Simulation summary

r2SCANh run on tetragonal BiLuNaI in P4/mmm, no. 123 finished: calculated direct band gap = 0.606 eV
DFT (PBE) run on monoclinic AlSc2LaN4 in P2/m, no. 10 finished: S-wave velocity of the polycrystalline material = 4.190 km/s, Debye temperature from elastic constants = 591.5 K
DFT (PBEsol) run on monoclinic AlGa2BAs4 in Cm, no. 8 finished: V/N = 20.3 Å³/atom
DFT (PBE) run on MoSSe, 2D sheet (remark: doubtful) finished: EA = 3.66 eV
PET-MAD-S 1.6 (machine-learned potential) run on tetragonal AlGa2SbAs2 in I-4m2, no. 119 finished: heat of formation = -0.41 eV per atom
HSE06@PBE run on monoclinic ordered Ge0.1875Si0.8125 in Cm, no. 8, +0.8% equibiaxial strain in (001) finished: calculated E_g = 1.03 eV
DFT-LDA run on tetragonal SnInAg6 in P4/mmm, no. 123 finished: heat of formation = -0.03 eV per atom
rSCAN run on δ-Al3Pd2 finished: DOS near E_F (about ±0.2 eV) = 0.216 states/eV per atom
PBEsol+D3(BJ) run on tetragonal MgKP in P4/nmm, no. 129 (remark: without LO-TO splitting) finished: highest optical phonon frequency at Γ = 363 cm-1
DFT (r2SCAN) run on pyrochlore Y2Ge2O7, uniaxially strained by -1.2% along [111] finished: cell parameter a = 9.907 Å, crystal density = 5.944 g/cm^3, mean nearest-neighbor separation = 1.969 Å, d_min(Ge–first shell) = 1.893 Å, longest Ge bond length in the first coordination shell = 1.917 Å, average transverse strain = 0.324 %
WC run on trigonal CuCo in P3m1, no. 156, -0.75% equibiaxial strain in (0001) finished: magnetization M = 0.78 μB/atom
DFT-LDA run on orthorhombic ordered Ta0.5Nb0.5N in Pmm2, no. 25 finished: longest N bond length in the first coordination shell = 2.222 Å
DFT (PBE) run on monoclinic Cd2MgSeTe2 in Cm, no. 8, uniaxially strained by +3% along [010], zero transverse strain finished: strain energy E_s = 5.421 meV per atom, uniaxial stress (tension positive) = 1.684 GPa
PBE+D3(BJ) run on β-MgCl2 in P-3m1 finished: bulk elastic modulus = 22 GPa
DFT (PBE) run on orthorhombic GeBi2S2Te2 in Imm2, no. 44, under an applied pressure of 6 GPa finished: cell parameter a = 5.609 Å, b-axis length = 5.936 Å, length of lattice vector c = 11.34 Å, crystal density = 7.123 g/cm^3, mean nearest-neighbor separation = 2.669 Å, d_min(S–first shell) = 2.322 Å
RPBE run on Ta2O5 in Cmmm, +3% uniaxial strain along [001] finished: V/N = 14.7 Å³/atom [lab value: unstrained Ta2O5 (Pmmm): volume = 12.73 Å³/atom (diffraction)]